Calculated properties

formula; space group; case; observed; theory; remark; result
hafnium gallium carbide (Hf3GaC2); P63/mmc; -; -; r2SCAN; -; N(E_F) including spin-orbit coupling 0.20 per eV per atom
sodium silver oxide (Na3AgO2); Ibam; -; volume = 14.68 Å³/atom (diffraction); r2SCAN; -; mean atomic volume 14 Å³/atom
RuZnLaSrO6; Pc; absolute temperature 300 K; -; r2SCAN; -; "phonon frequency at 50% of cumulative κ_lat (grain size 100 nm) 61 1/cm; phonon frequency at 90% of cumulative κ_lat (grain size 100 nm) 218 1/cm"
mercury cadmium oxide (HgCdO2); C2/m; -; -; r2SCAN; -; "centre of the most intense infrared absorption band 595 1/cm; band strength A of the most intense IR absorption 1075 km/mol; summed IR intensity ΣI_IR 1778 km/mol; highest polar longitudinal optical phonon frequency 701 1/cm"
Zn2SiO4-III; Pnma; -; -; r2SCAN; -; "phonon free energy at 50 K 79 meV atom⁻¹; phonon free energy at 100 K 77 meV atom⁻¹; phonon free energy at 200 K 69 meV atom⁻¹; phonon free energy at 298 K 53 meV atom⁻¹; phonon free energy at 600 K -28 meV atom⁻¹; phonon free energy at 1000 K -189 meV atom⁻¹"
barium magnesium zirconium sulfide (Ba2MgZrS5); Cmc21; absolute temperature 300 K; -; r2SCAN+rVV10; -; "κ-weighted median phonon group velocity for transport along the least conductive direction 1.8 km/s; median heat-carrier lifetime in the least thermally conductive direction 18 ps"
cubic ScN; -; -; -; r2SCAN; -; "electron-phonon contribution to the band gap temperature coefficient at 300 K (fixed lattice) 0.20 meV/K; explicit (electron-phonon) part of the zero-point shift of E_g -31 meV; phonon-induced band gap shift at 300 K (fixed lattice, including zero-point motion) 4 meV"
Sr2Bi3; Pnna; -; -; r2SCAN+SOC; The undoped crystal's own electrons and holes change the coefficient by 10 μV/K or more up to 10²¹ per cm³ at 300 K, up to 10²¹ at 600 K and up to 10²¹ at 900 K, and the second set's often at heavier doping and lower temperature too. Those values, of which some even have their sign reversed, hang on the overlap, and on giving electrons and holes the same relaxation time. r2SCAN can close a real gap. HSE06 gives these bands no gap; "σ/τ at zero doping and T = 300 K 120 ×10¹⁸ per Ω m s; σ/τ at zero doping and T = 600 K 120 ×10¹⁸ per Ω m s; σ/τ at zero doping and T = 900 K 120 ×10¹⁸ per Ω m s"